Computed values

Calculations on Pt₄AuCuSn₂ in Amm2 with DFT (LDA) yield a formation enthalpy of -0.22 eV atom⁻¹.

Calculations on ReAsBr in P-6m2 with MACE-MPA-0 (machine-learned potential) (remark: doubtful: it includes the strain energy of another functional's geometry) yield a formation enthalpy of 0.31 eV atom⁻¹.

With PET-MAD-S 1.6 (machine-learned potential), we obtain for TaMoW₂ in Pmmm a formation enthalpy of -0.09 eV atom⁻¹.

Experimentally, CuAsS (Pnma) has a formation enthalpy of -64.11 kJ/mol (298 K, EMF with Cu+ solid electrolyte). Calculations on lautite (CuAsS) in Pnma with DFT (r2SCAN) (remark: doubtful: it includes the strain energy of another functional's geometry) yield a formation enthalpy of -0.25 eV atom⁻¹.

Calculations on W₃Pt in Pm-3m with DFT-PBE (remark: doubtful: it includes the strain energy of another functional's geometry) yield a formation enthalpy of 0.01 eV atom⁻¹.

Calculations on CoV₂O₃F₆ in C2 with PBE+U yield a formation enthalpy of -2.47 eV atom⁻¹.

Calculations on Ru2RhAl3 in Pmmm with DFT (LDA) yield a formation enthalpy of -0.82 eV atom⁻¹.

Calculations on SbTaC₂ in P6₃mc with PBE+D3(BJ) yield a formation enthalpy of 0.68 eV atom⁻¹.